MgZn4O5 in I-4m2 by DFT (PBEsol) => volume 12 Å³/atom
SnSi3Ge4 in P-43m, +2% biaxial strain in the (001) plane by DFT (PBEsol) => volume 23 Å³/atom
PbSnS2 in P21/m by vdW-DF2 => volume 29 Å³/atom
PbSiC2 in R3m by SevenNet-0 (machine-learned potential) => volume 14 Å³/atom
NaFeN in P63mc, -1% biaxial strain in the (10-10) plane by DFT (PBE) => volume 13 Å³/atom
Au in Fm-3m by DFT-LDA (remark: doubtful) => volume 17 Å³/atom; vs experimental value: volume = 16.96 Å³/atom (diffraction)
GeSe2 (germanium(IV) selenide) in Fdd2 by rev-vdW-DF2 => volume 29 Å³/atom
Cu2CoSnSe4 (copper cobalt tin selenide) in C2 by DFT (PBE) => volume 23 Å³/atom; vs experimental value: Cu2CoSnSe4 (I-42m): volume = 22.72 Å³/atom (diffraction)
Cs3BrI2 in P4/mmm by DFT (PBEsol) => volume 43 Å³/atom
antiperovskite Ca3PbO in Pm-3m by vdW-DF-cx => volume 22 Å³/atom; vs experimental value: volume = 22.77 Å³/atom (diffraction)
face-centered cubic columbium by DFT-LDA => volume 18 Å³/atom; vs experimental value: Nb (Im-3m): volume = 18.56 Å³/atom (diffraction)
InGa3Se3S in P3m1, at 3 GPa by r2SCAN+D3(BJ) => volume 23 Å³/atom
InAlO3 in Cm, +0.8% biaxial strain in the (010) plane by DFT (PBEsol) => volume 11 Å³/atom
Ga2NP in Pm, +2% biaxial strain in the (100) plane by DFT (PBEsol) => volume 16 Å³/atom
Hf3ZrN2 in Amm2, at 15 GPa by r2SCAN meta-GGA => volume 15 Å³/atom
InGaP2 in P3m1, -0.8% biaxial strain in the (0001) plane by GFN1-xTB (tight binding) => volume 24 Å³/atom
PtIrSi2 in Pmn21, -2% biaxial strain in the (001) plane by DFT (PBE) => volume 15 Å³/atom
MgCu2SiO4 in P-3m1, at 6 GPa by rigid-ion Morse (force field) => volume 11 Å³/atom
In3Ga2AlN6 in Cm by DFT (PBEsol) => volume 13 Å³/atom
MgSnO2 in P21/m by PET-OMat-S (machine-learned potential) => volume 17 Å³/atom
orthorhombic tridymite (silicon(IV) oxide) in C2221, +1.5% uniaxial strain along [100] by DFT (PBE) => volume 16 Å³/atom; vs experimental value: unstrained SiO2 (C2221): volume = 15.08 Å³/atom (diffraction)
AlCu in Pm-3m by DFT (PBEsol) => volume 13 Å³/atom; vs experimental value: AlCu (C2/m): volume = 14.03 Å³/atom (diffraction)
tetragonal CrB in I41/amd, -1% uniaxial strain along [100] by CHGNet 0.3.0 (machine-learned potential) => volume 8 Å³/atom; vs experimental value: unstrained CrB (Cmcm): volume = 8.55 Å³/atom (diffraction)
PbSiGe2 in Pmm2 by DFT (PBE) => volume 28 Å³/atom